How well do first-principles methods describe C14H20O8 (C2)?

Volume
- calculated, r2SCAN+rVV10: 8.45 Å³/atom
- measured: 8.98 Å³/atom (298 K, diffraction)